We ran PBEsol on Hf₂N₇Nb₃Zr₂ (C2/m) (remark: without LO-TO splitting) and found that its highest optical phonon frequency at Γ is 611 cm-1.
When a neutral Ba vacancy (next to 3 Br, 1 Pd and 2 Pt) in Ba₄Br₂PdPt (P2/m) (32-atom cell, from the pure elements) is calculated with r²SCAN, the defect formation energy is 2.41 eV.
When CoCr₈ (C2/m) is calculated with r²SCAN, the calculated electronic band gap is 0.00 eV.
We ran HSE03 on the (100) surface plane of AgBa₂O₆Sb (I4/m) (5.6 Å film) and found that its electron affinity χ is 4.92 eV.
We ran PBEsol on Al substituting for Ge (10-fold site) in LaGe5 (Immm) (1 in 20) and found that its ΔE_sub is 0.01 eV.
We ran r2SCAN+rVV10 on Cu at the Cd position in Cd₂MnO₆Sb (C2/m) (1 in 8) (remark: not the ground state) and found that its M_tot per cell is 17 μ_B and its highest spin magnetic moment among all atomic sites is 3.439 μ_B.
When Ga₃La₂Pt₄Zn (P4̄m2) is calculated with HISS, the electronic DOS in a window of about ±0.4 eV centered on the Fermi energy is 0.529 states/eV per atom.
When B₂NP (Pmn2₁) is calculated with PET-MAD-S 1.6 (machine-learned potential) (remark: without LO-TO splitting), the highest optical phonon frequency at Γ is 1025 cm-1.
When AlIn₃Y₁₂ (P4/mmm) is calculated with LDA, the electronic DOS in a window of about ±0.4 eV centered on the Fermi energy is 1.201 states/eV per atom.
When a neutral N interstitial in B₆Ce₅Fe₂ (R3̄m) (52-atom cell, from the pure elements) is calculated with r²SCAN, the defect formation energy is -2.03 eV.
When a neutral S vacancy in Ga₃S₄ (I4₁/amd) (28-atom cell, S-rich) is calculated with r²SCAN (remark: doubtful: it includes the strain energy of another functional's geometry), the defect formation energy is 1.60 eV.
We ran PBEsol on a neutral I vacancy in BrEuI (Pnma) (24-atom cell, from the pure elements) and found that its defect formation energy is 3.50 eV.
We ran r2SCAN+SOC on Hg at the Zn position (site 2 of 3) in CaMg₂Zn₉ (C2/m) (1 in 27) and found that its electronic DOS in a window of about ±0.4 eV centered on the Fermi energy is 0.267 states/eV per atom.
We ran HSE06 on CdZn3S4 (R3m) and found that its calculated smallest valence-to-conduction band gap at the same k-point is 2.680 eV. When Cd0.25Zn0.75S (alloy, P63mc) is measured, the band gap is 3.2 eV (film, optical absorption).
We ran r²SCAN on Be substituting for Ge in hexagonal-diamond Ge (P63/mmc) (25% Be) and found that its reflectance (589 nm) is 51.56 %, its refractive index at 589 nm is 0.900, its optical extinction coefficient at a wavelength of 589 nm is 1.955, its refractive index at 193 nm is 1.186 and its optical extinction coefficient at a wavelength of 193 nm is 2.409.
When a neutral Ag interstitial in Na2AgP (Cmcm) (32-atom cell, from the pure elements) is calculated with r²SCAN, the defect formation energy is 1.66 eV.
When Au₂Bi₂Ge (P1̄) is calculated with PBEsol, the unit-cell edge length a is 4.230 Å, the cell parameter along the b axis is 6.310 Å, the lattice parameter c is 9.252 Å, the ρ is 12.81 g/cm3, the average nearest-neighbor distance ⟨dNN⟩ is 2.746 Å and the minimum distance between any two atoms is 2.584 Å.
We ran r²SCAN on a neutral Sn self-interstitial in BaO₃Sn₂ (Pnna) (24-atom cell, from the pure elements) and found that its defect formation energy is 3.06 eV.
When Ga at the Si position (next to 1 Ge, 4 Mo, 4 Si and 1 W) in Ge₃MoSi₃W₂ (Fmm2) (1 in 12) is calculated with r²SCAN, the electronic DOS in a window of about ±0.4 eV centered on the Fermi energy is 0.199 states/eV per atom.
When Hf₂InRh₂ (P4/mbm) is calculated with SevenNet-l3i5 (machine-learned potential), the V/N is 18.7 Å3/atom.
When a neutral Te vacancy (site 1 of 2) in Sc₆SeSi₂Te₃ (P1̄) (36-atom cell) is calculated with TM, the electronic DOS in a window of about ±0.4 eV centered on the Fermi energy is 0.423 states/eV per atom.
We ran PBEsol on the (101̄0) surface plane of Al₃Ga₂RuSc₃ (P6̄2m) (5.7 Å film) and found that its work function φ is 3.50 eV.
When neutral Ca on the Mg site in Ca₃Cu₂Mg₂P₄ (P3̄m1) (33-atom cell) is calculated with HSE06, the calculated maximum bandgap in the neighbourhood of the Fermi energy is 0.984 eV and the calculated highest occupied to lowest unoccupied eigenvalue gap is 0.984 eV.
We ran optB88-vdW on a (110)-oriented slab of O₂Pb (about 9 Å thick, with Se for the outermost O) and found that its ionisation energy is 6.43 eV.